Calculated properties

Experiment gives GaAs (F-43m) a formation enthalpy of -17 kcal/mol (298 K). GGA-PBEsol predicts that gallium arsenide [#194] has a formation energy from the elements of -0.03 eV/atom. GGA-PBE predicts that KLiNb2O6 [R32] has a mean atomic volume of 12.4 Å3/atom. SevenNet-0+D3(BJ) (machine-learned potential) predicts that B1 gallium nitride (-4.5% biaxial strain in the (001) plane, other dimensions held) has a softest optical mode frequency at q = 0 (negative if unstable) of 140.8 cm^-1. Experiment gives BP (F-43m) a volume of 11.77 Å³/atom (diffraction). MACE-MPA-0 (machine-learned potential) gives zinc-blende boron phosphide a mean atomic volume of 11.6 Å3/atom. PBE+D3(BJ) predicts that Hf3TiTe8 [P2/m] (-1.5% biaxial strain in the (001) plane) has a unit-cell parameter a of 6.560 Å, a b-axis lattice constant of 3.778 Å, a cell length c of 13.05 Å, a ρ of 8.235 g/cc, an average nearest-neighbor distance ⟨d_NN⟩ of 2.818 Å and a minimum first-shell distance around Ti of 2.772 Å. GGA-PBEsol predicts that Mg3Sr2As2O2 [#139] has a formation energy from the elements of -1.73 eV/atom. SevenNet-l3i5 (machine-learned potential) predicts that Y3InN4 [R-3m] has a mean atomic volume of 14.4 Å3/atom. Experimentally, K2SnBr6 (P21/c) has a formation enthalpy of -1214 kJ/mol, or -1.398 eV per atom (at 298 K, by solution calorimetry). PET-OMat-S+D3(BJ) (machine-learned potential) predicts that cubic potassium hexabromostannate has a formation energy from the elements of -1.48 eV/atom. r2SCAN meta-GGA gives a 2D slab of SnZrSe4 (remark: without LO-TO splitting) a highest Γ-point phonon frequency of 260 cm^-1. GGA-PBE predicts that NiFe2B3 [#63] (-1.5% biaxial strain in the (001) plane) has a net spin moment of 0.20 Bohr magnetons per atom. GLLB-SC gives hafnium titanate [#125] (remark: doubtful) a conduction-band effective mass of 1.80 m0. GGA-PBEsol gives ZrHf2GeO8 [#10] a static k value of 25.1.